compound & symmetry & system & theory & remark & result & observed \\
\hline
NbRhAu (110) surface & No. 107 & 7.1 Å film & HSE06 hybrid DFT & - & computed VBM–CBM gap 0.00 eV & - \\
NbRhNi2 (001) surface & No. 59 & 4.6 Å film & r2SCAN meta-GGA & - & computed VBM–CBM gap 0.00 eV & - \\
Ba3Ga5 & P63/mmc & Y substituting for Ba (18-fold site), 1 in 12 & HSE06 hybrid DFT & - & density of states within about 0.4 eV of the Fermi energy 0.332 states/eV per atom & - \\
ordered FeAsTe0.75Se0.25 & No. 1 & - & DFT (PBEsol) & - & volume 16.9 A^3/atom & - \\
Sr2Au4AlSn3 & No. 115 & neutral gold vacancy (VAu) (site 2 of 3), 30-atom cell & r2SCAN+SOC & - & density of states within about 0.4 eV of the Fermi energy 0.407 states/eV per atom & - \\
TiVO4 & No. 26 & neutral vanadium vacancy (Vac_V), 24-atom cell & r2SCAN+D3(BJ) & - & computed max. energy gap near E_F 2.016 eV; computed energy gap between occupied and unoccupied states 2.016 eV & - \\
Y7Ni2TeSe & No. 44 & - & PET-OMat-S (machine-learned potential) & - & volume 25.5 A^3/atom & - \\
Cu3Nb2O8 & No. 2 & - & HSE06 hybrid DFT & not the ground state; doubtful & computed max. energy gap near E_F 2.864 eV & Cu3Nb2O8 (P-1): band gap 2.5 eV (film, 145 nm, 295 K, UV-vis absorption edge) \\
NbVCo2 & P4/mmm & - & N12 & - & net magnetization 0.07 μB/atom & - \\
Cu2ZnSnSe4 & I-42m & Na substituting for Sn, 1 in 4 & r2SCAN meta-GGA & - & computed energy gap between occupied and unoccupied states 0.000 eV & - \\
TiAgAl2 & I-4m2 & (100) surface, 9.7 Å film & r2SCAN+SOC & - & work function 4.20 eV & - \\
Ag2InGaSeTe3 & P1 & - & DFT (PBEsol) & - & G_H 16.03 GPa; modulus of elasticity (Hill average) 43.35 GPa; Γ-point frequency of the computational cell's topmost phonon branch 216.9 cm-1; energy of mixing ΔE_mix (reference states: Ag2Ga2SeTe3 and Ag2In2SeTe3, both in space group C2) 1.375 meV per atom; Poisson's ratio (Hill) 0.352; aggregate compressional wave velocity V_P 3.424 km/s & - \\
CaZn & No. 63 & neutral calcium interstitial (Ca_i), 24-atom cell & r2SCAN+D4 & - & density of states within about 0.4 eV of the Fermi energy 0.674 states/eV per atom & - \\
Y5Ge3 & P63/mcm & Sc substituting for Ge, 16.7% Sc & HSE06 hybrid DFT & - & density of states within about 0.4 eV of the Fermi energy 0.609 states/eV per atom & - \\
FeCo4Ga5 (110) surface & No. 123 & 8.0 Å film & r2SCAN meta-GGA & - & density of states within about 0.2 eV of the Fermi energy 0.573 states/eV per atom; spin polarization ratio near the Fermi energy -22.33 %; maximum site-projected spin moment 2.684 Bohr magnetons & - \\
VIr2Zn & P4/mmm & - & HSEsol & - & computed VBM–CBM gap 0.00 eV & - \\
BaAu2Ga2 (100) surface & No. 139 & 9.1 Å film & DFT (PBEsol) & - & work function 3.62 eV & - \\
RbCaF3 (rubidium calcium trifluoride) & No. 127 & (101) surface, 14.5 Å film & DFT (PBEsol) & - & EA 1.90 eV & - \\
Mg3TiCoRh3 & No. 24 & - & DFT (PBEsol) & - & density of states within about 0.4 eV of the Fermi energy 0.613 states/eV per atom; energy of mixing ΔE_mix (reference states: Mg3TiRh4 and Mg3TiCo4, both in space group P4/mmm) 5.003 meV per atom & - \\
Mn4CuAl5 & No. 123 & - & r2SCAN meta-GGA & - & net magnetization 1.08 μB/atom & - \\
CoAuCuSn3 (10-10) surface & No. 164 & 10.6 Å film & r2SCAN meta-GGA & - & specific surface energy 0.98 J m-2 & - \\
OsHBr6 & C2/m & - & r2SCAN+D3(BJ) & - & maximum site-projected spin moment 1.916 Bohr magnetons & - \\
hexagonal delafossite ScCuO2 & - & strontium-for-scandium substitution (SrSc), 1 in 8 & HSE06 hybrid DFT & doubtful: a hybrid seldom loses a moment, so this one has probably kept a false state from its start & computed max. energy gap near E_F 3.239 eV; computed energy gap between occupied and unoccupied states 0.000 eV; net magnetic moment of the simulation cell (spin only) 0.000 Bohr magnetons; maximum site-projected spin moment 0.000 Bohr magnetons & undoped ScCuO2 (phase not stated): band gap 3.5 eV \\
Mg3Zr4 & No. 176 & aluminum-for-magnesium substitution (AlMg), 1 in 12 & HSE06 hybrid DFT & - & density of states within about 0.4 eV of the Fermi energy 0.591 states/eV per atom & - \\